Calculated properties

formula  space group  system  method  remark  average volume per atom [Å3/atom]  experiment
SrAgSCl  P4/nmm  -  r²SCAN  -  23.1  -
Ca₃MgO₄  No. 65  uniaxial strain ε = -0.8% along [001]  r²SCAN  -  12.7  -
WPt2Cu  P4/mmm  -0.75% biaxial strain in the (100) plane  TM  -  14.1  -
La₂Zr₂O₅Se₂  No. 139  pressure: 6 GPa  r²SCAN  -  18.0  -
MgCaO2  R-3m  -1.6% biaxial strain in the (0001) plane  r2SCAN+D3(BJ)  -  11.0  -
MoGeC₂  No. 156  -  r2SCAN+SOC  -  12.3  -
ordered Mo₀.₂₅W₀.₇₅C  No. 8  -  r²SCAN  -  11.3  -
Sn₃GeS₂Se₆  No. 156  +1.6% biaxial strain parallel to (0001)  r2SCAN+D3(BJ)  -  25.0  -
Ag₂ZnSnS₃Te  No. 8  -  r²SCAN  -  24.8  -
PbAlBHfSe₆  No. 146  -  r²SCAN  -  26.0  -
RbCsMgBr₄  No. 107  -  r²SCAN  -  35.8  -
BaCuGa  P4/nmm  -  r²SCAN  doubtful: it relaxed to a cell whose proportions differ from the given one's by over 8%  29.5  -
Ni₂AuGa  No. 123  +2.4% biaxial strain parallel to (001)  GGA-PBEsol  -  13.0  -
Sc3AlPb  Pm-3m  -  PET-OMAD-S (machine-learned potential)  -  25.9  -
Al₇P₂As₅  No. 160  -  GGA-PBEsol  -  22.1  -
Ca₂PbTe₃  No. 71  -  HSE  -  33.4  -
KCuF₂  No. 122  -  HSE12+SOC  -  16.2  -
Mg₃Y₃IrSi₂  No. 189  -  GAM  -  20.7  -
BaAl₂O₄  No. 40  +2% biaxial strain parallel to (001)  AM05  -  15.3  unstrained BaAl2O4 (P6322): volume = 14.82 Å³/atom (diffraction)
Cs₄ZnP₂  No. 166  +0.8% biaxial strain parallel to (0001)  GGA-PBEsol  -  41.5  -
ordered Hf₀.₅Zr₀.₅O₂  No. 119  -1.5% biaxial strain parallel to (001)  PET-MAD-S 1.6 (machine-learned potential)  -  14.1  -
RuCo2Ga3  P4/mmm  -  GGA-PBEsol  -  12.1  -
Ga₃BP₃Bi  No. 38  -  r2SCAN+D3(BJ)  -  20.0  -
wurtzite BeS  No. 186  +2% biaxial strain parallel to (0001)  AM05  -  14.8  -